First-principles data

compound & space group & case & functional & remark & result & observed \\
\hline
Nb$_2$S$_5$ & R$\bar{3}$m, No. 166 & - & r²SCAN+rVV10 & the magnetic order is undecided & maximum atomic magnetic moment μ$_{max}$ 0.49 Bohr magnetons; J$_s$ 0.00 T; magnitude of the spin polarization at the Fermi level 0.00 %; ferromagnetic stabilization energy relative to the lowest competing magnetic order -1 meV per magnetic atom & - \\
NiYCaF$_7$ & P2$_1$, No. 4 & - & r²SCAN+U & - & magnetic moment per atom 0.00 μ_B/atom & - \\
Cu$_3$GdO$_3$ & P2/c, No. 13 & - & r2SCAN & - & ΔE$_f$ -1.61 eV/atom & - \\
V$_7$Ba$_8$O$_{22}$ & C2/m, No. 12 & - & r²SCAN+U & - & volume 15.0 Å³ per atom & V7Ba8O22 (R-3m): volume = 14.90 Å³/atom (diffraction) \\
(001) AgCsI$_2$ surface & Cmc2$_1$, No. 36 & - & r2SCAN & perhaps lowered by a distortion & γ$_{surf}$ 0.15 J/m^2 & - \\
Ta$_5$MnPb$_4$LiS$_{11}$ & R3m, No. 160 & - & r²SCAN+rVV10 & - & energy gain ΔE of the spin-spiral (SS) state vs. the lowest collinear state 38.1 meV per magnetic atom; twist rate of the spin spiral 357 ° per nm; pitch length of the magnetic spiral 10 Å; angular deviation δθ from collinearity for the nearest twisted spin pair in the magnetic spiral 60 deg & - \\
MoBaS$_3$ & P$\bar{6}$, No. 174 & - & r2SCAN & - & ΔE$_f$ -1.49 eV/atom & - \\
SrMo6Se5S & Pm & - & r²SCAN+rVV10 & - & K$_0$ 51 GPa & - \\
AlVO4-type aluminium phosphate & - & - & DD-RSH-CAM & - & computed bandgap energy 10.27 eV & AlPO4 (phase not stated): optical gap = 8.1 eV \\
CaBa$_2$Cs$_6$I$_{12}$ & R$\bar{3}$, No. 148 & - & diffusion Monte Carlo on cohesion (with LDA's fixed nodes, against r²SCAN) & - & change in cohesive energy on going from DFT to diffusion QMC 0.13 eV/atom & - \\
Si$_3$PCl & P2$_1$/m, No. 11 & - & r²SCAN+rVV10 & - & volume 23.0 Å³ per atom & - \\
SnPb$_8$Cs$_4$ & I4mm, No. 107 & - & r²SCAN+rVV10 & - & modulus of rigidity (G) 3 GPa; E 8 GPa & - \\
(110) Al$_{10}$Co$_3$Fe$_7$ surface & P4/mmm, No. 123 & - & r2SCAN & - & workfunction 4.63 eV & - \\
Ba7Cu3Nb4O21 & R3 & - & r2SCAN & the magnetic order is undecided & magnetic moment per atom 0.03 μ_B/atom & - \\
Sc4CS3 & I4/mmm & - & r2SCAN & - & magnetic moment per atom 0.00 μ_B/atom & - \\
KSbTeO$_6$ & P312, No. 149 & - & r²SCAN+rVV10 & - & ΔE$_f$ -1.54 eV/atom & - \\
MnN5Y4 & C2/m & - & r2SCAN & - & computed minimum direct band gap 0.29 eV & - \\
Fe$_2$Zn$_3$SiS$_8$ & Aem2, No. 39 & - & r2SCAN & - & ΔE$_f$ -0.74 eV/atom & - \\
PrMn2Si2 & I4/mmm & - & r2SCAN & 4f moments left out & maximum atomic magnetic moment μ$_{max}$ 3.46 Bohr magnetons; J$_s$ 0.00 T; magnitude of the spin polarization at the Fermi level 0.00 %; ferromagnetic stabilization energy relative to the lowest competing magnetic order -89 meV per magnetic atom & - \\
NbOsO$_4$ & P2$_1$/c, No. 14 & - & r2SCAN & - & ΔE$_f$ -2.02 eV/atom & - \\
InBiTe$_2$ & R$\bar{3}$m, No. 166 & - & r²SCAN+rVV10 & - & K$_0$ 37 GPa & - \\
NbScNi$_2$O$_6$ & R32, No. 155 & - & r²SCAN+U & - & computed minimum direct band gap 3.45 eV & - \\
GaSc2Fe4MnY8O24 & I41, tetragonal & - & r2SCAN & - & K$_0$ 150 GPa & - \\
α-chromium tetrafluoride & - & - & the RPA on the spins' coupling (on r²SCAN+U's orbitals) & - & RPA energy gain of ferromagnetic over antiparallel alignment -14 meV per magnetic atom & - \\
MgB3N3Se & P-1 & - & r2SCAN & - & volume 14.2 Å³ per atom & - \\
FeCo3Ni3B3 & P63mc & (10-10) surface & PBEsol & - & γ$_{surf}$ 2.68 J/m^2 & - \\
VPd2Ge3 & Pmc21 & no spin & r2SCAN & - & volume 15.4 Å³ per atom & - \\
AuCu$_4$PO$_4$ & I4/m, No. 87 & - & r²SCAN+rVV10 & - & volume 14.3 Å³ per atom & - \\
BNO$_4$ & Pbcm, No. 57 & - & r²SCAN+rVV10 & - & magnetic moment per atom 0.00 μ_B/atom & - \\
Mn$_2$VTi$_3$C & Fd$\bar{3}$m, No. 227 & - & PBEsol & - & ρ$_{calc}$ 6.05 g/cc; energy relative to competing phases 80 meV atom⁻¹; electronic density of states at the Fermi level N(E$_F$) 0.95 per eV per atom & - \\
Ni$_9$Ca$_5$ & R3m, No. 160 & - & r2SCAN & - & magnetic moment per atom 0.11 μ_B/atom & - \\
LiI & P63mc & - & r2SCAN & - & magnetic moment per atom 0.00 μ_B/atom & - \\